DFT results

* monoclinic Cu2ZnSiS2Se2 (space group C2): HSE06 volume 19.8 Å³ per atom
* hexagonal LaSF (space group P6_3/mmc): PET-MAD-S 1.6 (machine-learned potential) volume 19.5 Å³ per atom [experimental value: LaSF (P4/nmm): volume = 19.09 Å³/atom (diffraction)]
* tetragonal Li2BeGeSe4 (space group I-4): TM volume 21.1 Å³ per atom
* BSb (space group P42/mnm): optB88-vdW volume 19.8 Å³ per atom
* tetragonal La2NiAg (space group P4/mmm): BEEF-vdW volume 25.7 Å³ per atom
* tetragonal MoRh6Sn (space group P4/mmm): r²SCAN volume 14.5 Å³ per atom
* TiMo2 (space group P4/nmm): r²SCAN volume 16.0 Å³ per atom
* trigonal Ti2Nb4CN5 (space group P3m1): PET-OMat-S (machine-learned potential) volume 10.8 Å³ per atom
* TiTaW4 (space group Cmmm): HSE06 volume 16.1 Å³ per atom
* AuPS2 (space group Pm): SevenNet-l3i5+D3(BJ) (machine-learned potential) (remark: doubtful: it relaxed to a cell whose proportions differ from the given one's by over 8%) volume 20.3 Å³ per atom
* rhombohedral LaGaO3 (space group R-3c), +2.4% biaxial strain in the (0001) plane: r²SCAN volume 12.2 Å³ per atom [experimental value: unstrained LaGaO3 (R-3c): volume = 11.91 Å³/atom (diffraction)]
* orthorhombic Al5N2P3 (space group Imm2): BEEF-vdW volume 16.0 Å³ per atom
* cubic AuAl (space group P2_13): HISS volume 16.4 Å³ per atom
* orthorhombic CsPbBr3 (space group Pnma): HISS volume 38.5 Å³ per atom [experimental value: volume = 39.83 Å³/atom (diffraction)]
* tetragonal Zr2Bi (space group I4/mmm): r²SCAN volume 23.9 Å³ per atom
* rhombohedral PbSn4S5 (space group R-3m): PET-OMat-S (machine-learned potential) volume 25.4 Å³ per atom